First-principles data

## β-Mn2V2O7 in C2/m, -2.4% biaxial strain in the (001) plane
MN15 results
remark: doubtful
calculated band gap: 4.21 eV
measured: unstrained Mn2V2O7 (beta, monoclinic thortveitite-like, C2/m): band gap = 1.75 eV (powder, UV-vis diffuse reflectance)